Simulation summary

SrSiF6 (strontium hexafluorosilicate) (R-3, no. 148) by r2SCAN → volume per atom 11.6 Å^3/atom
BaAg2MnV2O8 (P-3, no. 147) by r²SCAN+U → volume per atom 13.9 Å^3/atom; vs experiment: volume = 13.95 Å³/atom (diffraction)